Calculated properties

When RbICl [P1] (on the lattice of KICl) is calculated with HISS, the theoretical energy gap is 3.4 eV. When Lu₄SnC₂Sb [P6̄m2] (on the lattice of Sc4SnC2Sb) is calculated with HSE12s, the theoretical energy gap is 0.0 eV. When TaTi₃C₂N₂ [I4/mmm] is calculated with HISS, the theoretical energy gap is 0.0 eV. We ran DFT-HSE06 on SrHfIrAl [F4̄3m] and found that its theoretical energy gap is 1.2 eV. We ran DD-r²SCANH on BaTiAs₂O₈ [P3̄m1] and found that its theoretical energy gap is 5.6 eV. When monoclinic silver carbonate (-0.75% biaxial strain in the (010) plane) is calculated with Hartree-Fock, the theoretical energy gap is 10.2 eV. Experimentally, Ag2CO3 (P21/m) has an optical gap of 2.36 eV (from a Tauc plot for an indirect gap, at an unstated temperature, by diffuse reflectance, on a powder). We ran DFT-HSE06 on IrAgCu₃ [Cm] and found that its theoretical energy gap is 0.0 eV. When tetradymite-type Bi₂Te₂Se [R3̄m] (+3.6% shear strain between [11-20] and [1-100]) is calculated with HSE06+D3(BJ), the theoretical energy gap is 0.3 eV. In experiments on Bi2Te2Se (R-3m), the band gap is 0.3 eV (n-type). When RuPt₂Au [P4/mmm] is calculated with PBEsol+DMFT, the theoretical energy gap is 0.0 eV. We ran optB88-vdW on LuO₂ [P1̄] (on the lattice of YO2) and found that its theoretical energy gap is 0.0 eV. When K₂AgF₃ [Immm] is calculated with WC, the theoretical energy gap is 2.1 eV. When YHfZr₂ [P4/mmm] is calculated with DFT-PBEsol, the theoretical energy gap is 0.0 eV. When Ba₂Bi₂O₂Te₃ [C2/m] is calculated with DFT-HSE06, the theoretical energy gap is 1.7 eV. We ran DFT-HSE06 on NaLi3Sr2S4 [Cm] and found that its theoretical energy gap is 4.3 eV. When CaAgIn2 [R3m] is calculated with DFT-PBEsol, the theoretical energy gap is 0.0 eV. When MgIn2Se4 [Fd-3m] is calculated with evGW0@r²SCAN, the theoretical energy gap is 2.0 eV.